Within CHGNet 0.3.0 (machine-learned potential), orthorhombic nickel germanide in Pnma is found to have a volume of 13.7 Å³/atom. In the lab, it shows a volume of 13.40 Å³/atom (diffraction).